1. In2Ag6Ca3Sr [Pm]: DFT-PBEsol average volume per atom 24 Å3/atom
2. WC-type tantalum monocarbide: DFT (LDA) average volume per atom 11 Å3/atom; vs measured: TaC (Fm-3m): volume = 11.04 Å³/atom (diffraction)
3. AlIr [P3m1]: DFT (LDA) (remark: doubtful: it includes the strain energy of another functional's geometry) E_form -0.4 eV per atom; vs measured: AlIr (Pm-3m): formation enthalpy = -185 kJ/mol, or -0.961 eV per atom (give or take 0.018, by direct synthesis calorimetry)
4. SnGe2SiO8 [Cmmm]: TM electron band mass 0.26 m_e
5. Ca2AuP [R3m]: optB88-vdW C33 63.42 GPa, C44 17.38 GPa, polycrystalline Poisson's ratio ν (Hill average) 0.308, longitudinal sound speed in the polycrystalline material 3.694 km s⁻¹, aggregate shear-wave velocity V_S 1.946 km s⁻¹, elastic Debye temperature θ_D 217.1 K
6. SnWV6 [Pm-3]: DFT-PBEsol bulk modulus B_0 198 GPa
7. RuMo [Pm-3m]: PET-OMat-S (machine-learned potential) average volume per atom 15 Å3/atom
8. Au3Na2KSbP [R3m], (0001) biaxial strain, ε = +1.6%: DFT-PBEsol average volume per atom 25 Å3/atom
9. cubic double perovskite strontium aluminum tantalate, 2 GPa: hybrid DFT (HSE06) lattice constant a 7.758 Å, ρ_calc 6.817 g/cm³, average nearest-neighbour interatomic distance 2.080 Å, minimum first-shell coordination distance d_min of Al 1.907 Å, maximum distance from Al to its first-shell neighbors 1.907 Å, volume change -1.034 %; vs measured: Sr2AlTaO6 (Fm-3m) at ambient pressure: a = 7.795 Å (polycrystal)
10. Fe2BaPAs [I4mm], +1.5% strain along the [100] axis, no transverse cell relaxation: PET-OMat-S (machine-learned potential) (remark: without LO-TO splitting) highest phonon wavenumber at q = 0 (without LO–TO splitting) 395 cm-1
11. Al5GaP5As [Cm], (001) biaxial strain, ε = -2%: DFT-PBEsol strain energy E_s 9.145 meV/atom, mean in-plane stress σ_∥ (positive = tensile) -3.566 GPa
12. Sn3GeS2Se6 [P3m1], -2.4% uniaxial strain along [1-100]: rVV10 softest optical mode frequency at q = 0 (negative if unstable) 15.44 cm-1
13. IrCu [Pm-3m]: HSE12 average volume per atom 13 Å3/atom
14. ZnCdMgS3 [R3m], uniaxial strain ∥ [11-20]: -2%: DFT (LDA) calculated min. direct gap 1.489 eV
15. Al3Au4Ti [P4/mmm]: r²SCAN+SOC E_form -0.4 eV per atom
16. BaB2HfO6 [R-3]: DFT-PBEsol (remark: doubtful) direction-averaged hole mass m_h (harmonic mean) 4.737 m_e
17. AlCuNi [Amm2], cell parameters taken from NiCuGa: DFT (r2SCAN) softest optical mode frequency at q = 0 (negative if unstable) 68.35 cm-1
18. Al2GaInSb4 [P-4m2]: DFT-PBEsol E_form -0.1 eV per atom
19. MgAs2O6 [P-31m]: DFT (r2SCAN) (remark: without LO-TO splitting) highest phonon wavenumber at q = 0 (without LO–TO splitting) 757 cm-1
20. Sr4Ag3AuBi4 [Cm]: hybrid DFT (HSE06) (remark: doubtful: it includes the strain energy of another functional's geometry) ΔH_mix relative to SrAuBi (P63mc) and SrAgBi (P63mc) 2.162 meV/atom
21. rocksalt lead(II) selenide: r²SCAN+rVV10 frequency of the highest optical mode at Γ in the computed cell 82.95 cm-1
22. Si5GeSn4 [I-4m2]: DFT (LDA) softest optical mode frequency at q = 0 (negative if unstable) 59.06 cm-1
23. Pb2FeNaO6 [R3]: DFT-PBEsol (remark: doubtful) bulk modulus B_0 79 GPa
24. AgY2Li [P4/mmm]: hybrid DFT (HSE06) elastic Debye temperature θ_D 263.1 K
25. As2O3 [P31c], at 5 GPa: hybrid DFT (HSE06) calculated band gap 3.7 eV; vs measured: As2O3 (phase not stated) at ambient pressure: band gap = 4.0 eV (approximate value)
26. palladium [Fm-3m], (111) biaxial strain, ε = +1.5%: optB86b-vdW in-plane ρλ product 4.635 10⁻¹⁶ Ω m², product of resistivity and electron mean free path along the c direction 3.607 10⁻¹⁶ Ω m², strain energy E_s 5.435 meV/atom, mean in-plane stress σ_∥ (positive = tensile) 3.838 GPa
27. AlIn3Sc2N6 [Cmmm]: EV93 direction-averaged hole mass m_h (harmonic mean) 0.550 m_e
28. K3RbPo2 [P-4m2]: hybrid DFT (HSE06) calculated band gap 2.2 eV
29. Al4GaTi5 [P4/mmm]: DFT-PBEsol softest optical mode frequency at q = 0 (negative if unstable) 79.50 cm-1, ab-plane electron-phonon resistivity at room temperature 16.00 micro-ohm cm, phonon contribution to the c-axis resistivity at room temperature 36.24 micro-ohm cm, EPC constant λ 0.403, electron mean free path λ (300 K) 5.197 nm
30. SnBi2CaO6 [R3]: HSE12 bulk modulus B_0 58 GPa
31. Sn2Cs2Cl5I [Amm2], (001) biaxial strain, ε = -2%: revTPSS calculated min. direct gap 1.403 eV
32. h-boron nitride, +1.2% shear, axes [11-20] and [0001]: hybrid DFT (HSE06) (remark: doubtful: the step to a band edge, which was taken from another method's bands, may not hold here) calculated band gap 5.5 eV; vs measured: unstrained BN (hexagonal, P63/mmc): band gap = 6.4 eV (approximate)